| formula | space group | method | electronic permittivity | experimental value |
|---|---|---|---|---|
| tetragonal cadmium diphosphide | - | RPBE | 9.62 | CdP2 (tetragonal): electronic permittivity 8.1 (single crystal, in the basal plane, 300 K, infrared reflectivity oscillator fit) |
| tetragonal spinel lithium zinc niobate | - | HSE06+D3 | 3.93 | - |
| cubic lithium iodide | - | PBE0 | 3.85 | electronic permittivity 3.8 |
| cubic cadmium(II) fluoride | - | B3LYP | 2.53 | electronic permittivity 2.4 (fluorite, 80 K) |
| NaCl-type potassium bromide | - | revPBE+D3 | 2.50 | electronic permittivity 2.33 (rock-salt, square of optical refractive index) |
| SmScO3 | Pnma | HSE06+D3 | 4.20 | - |
| AlAs (aluminum arsenide) | - | PBE0 | 8.03 | electronic permittivity 8.16 (sphalerite, extrapolated to high frequency) |
| rock salt strontium sulphide | No. 225 | r2SCAN0 | 4.00 | electronic permittivity 4.4 (rock-salt) |
| paratellurite (tellurium dioxide) | - | PBE+D3 | 5.89 | electronic permittivity 5.38 (alpha, tetragonal paratellurite, single crystal, along c, 300 K, FT-IR reflectance) |
| tremolite (Ca2Mg5Si8O22(OH)2) | - | HSE | 2.56 | - |
| InP (indium(III) phosphide) | - | PBE0 | 8.92 | electronic permittivity 9.61 (300 K) |
| zinc-blende GaAs | F-43m | r2SCANh | 10.8 | electronic permittivity 10.75 (zincblende) |
| baryte (barium sulfate) | - | PBE0 | 2.62 | - |
| rock salt magnesium sulphide | - | PBE+D3 | 5.42 | electronic permittivity 5.11 (rock-salt) |
| NbSbO4 | No. 33 | HSE06+D3 | 5.32 | - |
| BaY2CuO5 | Pnma | HSE | 4.18 | - |